DFT results

At the DFT (LDA) level, PdAu$_{4}$Cu$_{3}$Sn$_{4}$ in C2/m (+1.6% [010] uniaxial strain) shows a density of states within about 0.4 eV of the Fermi level of 0.317 states/eV per atom, an energy relative to the unstrained cell of 1.744 meV/atom and a uniaxial stress, positive in tension of 1.866 GPa.
At the DFT-PBE level, ordered Ta$_{0.25}$Nb$_{0.75}$Co$_{2}$ in R3m (biaxially strained by -1% in the (0001) plane) shows a density of states within about 0.4 eV of the Fermi level of 1.529 states/eV per atom, a spin polarisation near the Fermi level of -3.58 %, a largest spin moment on one atom of 0.180 μB, an energy relative to the unstrained cell of 3.991 meV/atom and a mean in-plane stress, positive in tension of -4.783 GPa.
At the DFT (LDA) level, Pb$_{6}$C$_{5}$Ge in P3m1 shows a density of states within about 0.4 eV of the Fermi level of 0.226 states/eV per atom.
According to DFT-PBE, RuCoNi$_{2}$Si$_{8}$ in R3m has a density of states within about 0.4 eV of the Fermi level of 0.279 states/eV per atom.
At the TPSS level, Mn$_{2}$IrPd in C2/m (biaxially strained by +2% in the (001) plane) shows a density of states within about 0.4 eV of the Fermi level of 0.873 states/eV per atom and a largest spin moment on one atom of 3.325 μB.
According to DFT-PBEsol, Rh3PtNi2Al6 in P4mm (-2.25% biaxial strain in the (001) plane, other dimensions held) has a density of states within about 0.4 eV of the Fermi level of 0.360 states/eV per atom, an energy relative to the unstrained cell of 17.62 meV/atom and a mean in-plane stress, positive in tension of -10.19 GPa.
At the SCAN level, Ni$_{3}$B (trinickel boride) in Pnma (+1.2% [010] uniaxial strain) shows a density of states within about 0.4 eV of the Fermi level of 0.842 states/eV per atom.
At the PBE+D3(BJ) level, Hf2Pt2SSe7 in P3m1 (+1.5% biaxial strain in the (0001) plane) shows a density of states within about 0.4 eV of the Fermi level of 0.155 states/eV per atom, an energy relative to the unstrained cell of 4.788 meV/atom and a mean in-plane stress, positive in tension of 2.310 GPa.
According to DFT-r2SCAN, Mg$_{2}$HgIn$_{2}$Pb in Pm has a density of states within about 0.4 eV of the Fermi level of 0.380 states/eV per atom.
At the optB86b-vdW level, Ti$_{3}$Nb$_{3}$Al$_{2}$C$_{4}$ in P$\bar{3}$m1 shows a density of states within about 0.4 eV of the Fermi level of 0.322 states/eV per atom.
At the DFT-PBEsol level, WMo$_{2}$N$_{3}$ in P$\bar{3}$m1 (-3% uniaxial deformation along [1$\bar{1}$00], cell otherwise fixed) shows a density of states within about 0.4 eV of the Fermi level of 0.444 states/eV per atom and a uniaxial stress, positive in tension of -21.37 GPa.
In experiments on MnPd2Sb (Fm-3m), the ordered moment is 4.4 μB (for Mn, magnetic and neutron diffraction study). At the PW91 level, MnPd$_{2}$Sb in P4/mmm (AFM stacking of FM (100) layers) shows a density of states within about 0.4 eV of the Fermi level of 0.599 states/eV per atom and a largest spin moment on one atom of 3.979 μB.
At the DFT-r2SCAN level, Hf$_{4}$Co$_{7}$Ge$_{6}$ in Im$\bar{3}$m (biaxially strained by +1.2% in the (110) plane) (remark: doubtful: the average over energy may be far from the value at the Fermi level itself, and can even change the other way) shows a density of states within about 0.4 eV of the Fermi level of 0.403 states/eV per atom.
At the revTPSS level, RuCoAl$_{2}$ in P4mm shows a density of states within about 0.4 eV of the Fermi level of 0.565 states/eV per atom.
According to DFT-PBE, Mn$_{2}$Co$_{21}$B$_{6}$ in Fm$\bar{3}$m has a density of states within about 0.4 eV of the Fermi level of 1.174 states/eV per atom, a spin polarisation near the Fermi level of -32.34 % and a largest spin moment on one atom of 2.802 μB.
In the lab, MnHg (Pm-3m) shows an ordered moment of 3.9 μB (for Mn, neutron diffraction). At the DFT-PBEsol level, CsCl-type MnHg shows a density of states within about 0.4 eV of the Fermi level of 0.588 states/eV per atom and a largest spin moment on one atom of 3.545 μB.
At the DFT-PBEsol level, ordered CoS$_{0.5}$Se$_{0.5}$ in C222 (lattice fixed to that of Fe$_{2}$SSe) shows a density of states within about 0.4 eV of the Fermi level of 1.163 states/eV per atom and a largest spin moment on one atom of 1.486 μB.
At the DFT-PBE level, ZrTi$_{2}$NbSi$_{8}$ in Pm (+1% [100] uniaxial strain) shows a density of states within about 0.4 eV of the Fermi level of 0.366 states/eV per atom, an energy relative to the unstrained cell of 0.917 meV/atom and a uniaxial stress, positive in tension of 1.891 GPa.
According to DFT (LDA), Ti$_{2}$NbCo$_{8}$Cu in Pmm2 (biaxially strained by -2% in the (001) plane) has a density of states within about 0.4 eV of the Fermi level of 1.328 states/eV per atom.
At the DFT-PBEsol level, ZrSi$_{5}$Ge$_{5}$C in Cm shows a density of states within about 0.4 eV of the Fermi level of 0.132 states/eV per atom.
According to DFT-PBEsol, Mn$_{3}$Ni$_{6}$InGa$_{2}$ in P$\bar{3}$m1 ((0001) in-plane biaxial strain of +2.4%, no out-of-plane cell relaxation) has a density of states within about 0.4 eV of the Fermi level of 0.701 states/eV per atom, a spin polarisation near the Fermi level of -28.04 % and a largest spin moment on one atom of 3.525 μB.
At the DFT-PBEsol level, CoTi$_{2}$O$_{4}$ in Fd$\bar{3}$m (lattice fixed to that of CoCr$_{2}$O$_{4}$) shows a density of states within about 0.4 eV of the Fermi level of 0.672 states/eV per atom, a spin polarisation near the Fermi level of -53.05 % and a largest spin moment on one atom of 2.040 μB.
At the DFT-PBEsol level, TiTaWN$_{3}$ in Pm (1.5 GPa) shows a density of states within about 0.4 eV of the Fermi level of 0.209 states/eV per atom.
At the DFT-PBEsol level, Al$_{8}$BC$_{5}$ in R$\bar{3}$m (+0.8% [0001] uniaxial strain) (remark: doubtful) shows a density of states within about 0.4 eV of the Fermi level of 0.159 states/eV per atom.